Computed values

As measured, CaTe (Fm-3m) has an optical gap of 4.1 eV.
Task: estimate the G0W0 with the Bethe-Salpeter equation (from r2SCAN) result for rock-salt calcium monotelluride in Fm-3m, #225 (remark: estimated for the indirect exciton, with the direct one at 4.18 eV).
Answer: calculated optical gap by G0W0 and the Bethe-Salpeter equation 3.03 eV

Task: estimate the G0W0 with the Wannier-Mott model (from r2SCAN) result for BaB2Se6 in Cmce, #64 (remark: with the binding by the Wannier-Mott model).
Answer: calculated optical gap by G0W0 and the Bethe-Salpeter equation 2.95 eV and energy of the lowest direct exciton by G0W0 and the Bethe-Salpeter equation 2.95 eV

Q: What does G0W0 with the Wannier-Mott model (from r2SCAN) give for InZnAgTe3 in Cm, #8 (remark: with the binding by the Wannier-Mott model)?
A: The calculated optical gap by G0W0 and the Bethe-Salpeter equation is 1.02 eV and the energy of the lowest direct exciton by G0W0 and the Bethe-Salpeter equation is 1.02 eV.

Q: What does G0W0 with the Bethe-Salpeter equation (from r2SCAN) give for Ni3Ca2O8 in C2/m, #12 (remark: estimated for the indirect exciton, with the direct one at 1.38 eV)?
A: The calculated optical gap by G0W0 and the Bethe-Salpeter equation is 1.30 eV.

Task: estimate the G0W0 with the Bethe-Salpeter equation (from r2SCAN) result for HfGeO4 in I41/a (remark: estimated for the indirect exciton, with the direct one at 6.42 eV).
Answer: calculated optical gap by G0W0 and the Bethe-Salpeter equation 6.31 eV

Task: estimate the G0W0 with the Bethe-Salpeter equation (from r2SCAN) result for PKU-5 (Al4B6O15) (remark: estimated for the indirect exciton, with the direct one at 8.09 eV).
Answer: calculated optical gap by G0W0 and the Bethe-Salpeter equation 7.86 eV

When SnS (Pnma) is measured, the band gap is 1.1 eV (herzenbergite, indirect).
Task: estimate the G0W0 with the Wannier-Mott model (from r2SCAN) result for α-SnS in Pnma (remark: estimated for the indirect exciton, with the direct one at 1.61 eV, and with the binding by the Wannier-Mott model).
Answer: calculated optical gap by G0W0 and the Bethe-Salpeter equation 1.36 eV

Q: What does G0W0 with the Bethe-Salpeter equation (from r2SCAN) give for MgCaGeO4 in Pnma, #62?
A: The calculated optical gap by G0W0 and the Bethe-Salpeter equation is 6.10 eV, the energy of the lowest direct exciton by G0W0 and the Bethe-Salpeter equation is 6.12 eV and the calculated binding energy of the exciton that the optical gap counts is 0.68 eV.